Calculated properties

* TiO2 [Fd-3m], pressure: 1.5 GPa: revPBE conduction-band effective mass 0.92 m_e [expt.: TiO2 (anatase, I41/amd) at ambient pressure: electron mass 1 m_e (smallest effective mass, slightly oxygen-deficient)]
* Sr2ZrTiO6 [P4/mmm], pressure: 10 GPa: DFT (PBE) mean atomic volume 12.7 Å³/atom
* GaSbN2 [P3m1], pressure: 0.5 GPa: r2SCAN+D3(BJ) (remark: doubtful: the gap is so narrow that the bands may be crossed or inverted) calculated band gap 0.09 eV
* Sc2O3 [R-3c], using the In2O3 cell parameters: DFT (PBEsol) static dielectric constant κ 34.9 [expt.: unstrained Sc2O3 (Ia-3): static permittivity 14]
* KLaHf2O6 [Pmm2]: MACE-MPA-0 (machine-learned potential) mean atomic volume 14.1 Å³/atom
* In2GaAl3N6 [Cm]: DFT (PBEsol) conduction-band effective mass 0.20 m_e
* Ta3NbS7Se [P3m1], ε_biax = +1.5% in the (0001) plane: PBE+D3(BJ) calculated band gap 0.00 eV
* cubic SrNbO3, [110] axis strained uniaxially by -1.5%: DFT (PBE) mean atomic volume 13.3 Å³/atom [expt.: unstrained SrNbO3 (Pnma): volume 13.07 Å³/atom (diffraction)]